Calculated properties

BaSr$_{3}$Si$_{4}$N$_{8}$ in Cm
functional: PET-MAD-S 1.6 (machine-learned potential)
volume: 14.1 Å3/atom

Cd2Mg3ZnO6 in P1
functional: MACE-MPA-0 (machine-learned potential)
volume: 13.7 Å3/atom

Ge$_{2}$SnSiO$_{8}$ in Pm
functional: MACE-MPA-0+D3(BJ) (machine-learned potential)
volume: 9.8 Å3/atom

Ta$_{3}$Zr$_{3}$Sn$_{2}$ in Pmm2
functional: GGA-PBE
volume: 20.7 Å3/atom

SrHf5 in P2/m
functional: r²SCAN
volume: 25.2 Å3/atom

GeBi2Se2Te2 in R3m
functional: LDA
volume: 28.3 Å3/atom

NiAl in R$\bar{3}$m
functional: MACE-MPA-0 (machine-learned potential)
volume: 12.5 Å3/atom
experimental value: NiAl (Pm-3m): volume 11.96 Å³/atom (diffraction)

CdCl2 in R-3m
functional: PBE+D3(BJ)
volume: 25.0 Å3/atom
experimental value: volume 24.94 Å³/atom (diffraction)

Ba3Zr2TiO9 in P-3m1
functional: MACE-MPA-0+D3(BJ) (machine-learned potential)
volume: 14.4 Å3/atom

δ-Ni$_{2}$Al$_{3}$
functional: MACE-MPA-0 (machine-learned potential)
volume: 13.9 Å3/atom

Ba$_{3}$SrS$_{6}$ in Imm2
functional: r²SCAN
volume: 28.0 Å3/atom

B3 AlAs
functional: PET-OMat-S (machine-learned potential)
volume: 23.6 Å3/atom
experimental value: volume 22.67 Å³/atom (diffraction)

Na$_{4}$IrO$_{4}$ in I4/m
functional: SevenNet-l3i5 (machine-learned potential)
volume: 14.1 Å3/atom

In2GaAl2P5 in Cm
functional: PET-OMat-S (machine-learned potential)
volume: 22.9 Å3/atom

SnSi$_{2}$O$_{6}$ in C222
functional: GGA-PBEsol
volume: 16.3 Å3/atom

LiCoF$_{4}$ in P2$_{1}$/c
functional: GGA-PBE
remark: not the ground state
volume: 11.2 Å3/atom
experimental value: volume 10.61 Å³/atom (diffraction)